| crystal | symmetry | theory | enthalpy of formation [eV per atom] | measured |
|---|---|---|---|---|
| TlLi₅S₄ | P4̄m2 | r²SCAN | -1.1 | - |
| CuAgCs₂O₂ | P2₁/c | r²SCAN | -1.0 | - |
| Be₃Ru₄V | Im3̄m | r²SCAN | -0.3 | - |
| LiFe2NbO6 | Fdd2 | r2SCAN+U | -2.2 | - |
| Al₃Ga₂ZnBa₃ | P6̄2m | r²SCAN | -0.4 | - |
| TcFe₂NiO₆ | R3 | r2SCAN+U | -1.6 | - |
| GaBeGd | P6̄m2 | r²SCAN | -0.4 | - |
| Al₂Ba | Fd3̄m | r2SCAN+rVV10 | -0.3 | - |
| CoReO4Br | R3m | r²SCAN | -1.4 | - |
| FeV | P4mm | r²SCAN | -0.1 | - |
| NaPr2OsO6 | P21/c | r²SCAN | -2.6 | - |
| Gd8Mg4Ni7 | Amm2 | r²SCAN | -0.3 | - |
| BeIrLu | P6₃/mmc | GGA-PBEsol | -0.6 | - |
| RbCdBr3 | Pm-3m | r2SCAN+rVV10 | -1.4 | RbCdBr3 (Pnma): formation enthalpy = -727 kJ/mol (by solution calorimetry) |
| GaBiO₃ | R3c | r²SCAN | -1.6 | - |
| CoNaRb₂H₆ | Fm3̄m | GGA-PBE | -0.2 | - |
| LiSO₃F | P1 | r²SCAN | -1.9 | - |
| Mn₂NaAsSe | I4mm | r²SCAN | -0.8 | - |
| GaCoSc | Pnma | r²SCAN | -0.4 | - |
| CoTaHf | F4̄3m | r²SCAN | 0.2 | - |
| Tl2ScMoF6 | Fm-3m | r2SCAN+U | -2.6 | - |
| Mn₃Sb₂ | Ibam | r²SCAN | -0.2 | - |
| Mo₃Mg₄O₁₃ | I4̄2m | GGA-PBE | -2.3 | - |
| La2NH3 | R3m | r²SCAN | -1.0 | - |